Calculated properties

Formula & Symmetry & lab value & Method & Bulk modulus [GPa] \\
\hline
Cu₂ZnIn₂Se₂S₃ & Cm, no. 8 & - & MACE-MPA-0 (machine-learned potential) & 60 \\
Ti₂Ta₂Ru₃Cu & R3m, no. 160 & - & MACE-MPA-0 (machine-learned potential) & 187 \\
CuGa₂PSeS & C222₁, no. 20 & - & r2SCAN meta-GGA & 80 \\
VCrMnSi & F4̄3m, no. 216 & - & PET-OMat-S (machine-learned potential) & 194 \\
Hg₄SrZn₃O₈ & R3̄m, no. 166 & - & MACE-MPA-0+D3(BJ) (machine-learned potential) & 91 \\
Na2TeI6 & R-3 & - & PET-OMat-S+D3(BJ) (machine-learned potential) & 12 \\
Pb₂Zr₃O₈ & C2/m, no. 12 & - & LC-ωPBE & 51 \\
Fr₂KCl₃ & P3̄m1, no. 164 & - & SG4 & 13 \\
ZrNb4VIr2 & P-4m2 & - & PET-MAD-S 1.6 (machine-learned potential) & 175 \\
TaNbCrRu & P4mm, no. 99 & - & MACE-MPA-0 (machine-learned potential) & 250 \\
Sb₂SeS₃ & Cm, no. 8 & - & PET-OMat-S+D3(BJ) (machine-learned potential) & 35 \\
ZrCr₃Mo₃P₄ & P6̄m2, no. 187 & - & SevenNet-l3i5 (machine-learned potential) & 208 \\
Nb₃V₂W₃ & Cmmm, no. 65 & - & MACE-MPA-0 (machine-learned potential) & 234 \\
Cu2CdO4 & I41/a & - & SG4 & 141 \\
AlN & Fm3̄m, no. 225 & bulk modulus 295 GPa (powder, diamond anvil cell equation of state) & HSE06 hybrid DFT & 281 \\
MgY₂MnB & P4/mmm, no. 123 & - & HSE06 hybrid DFT & 62 \\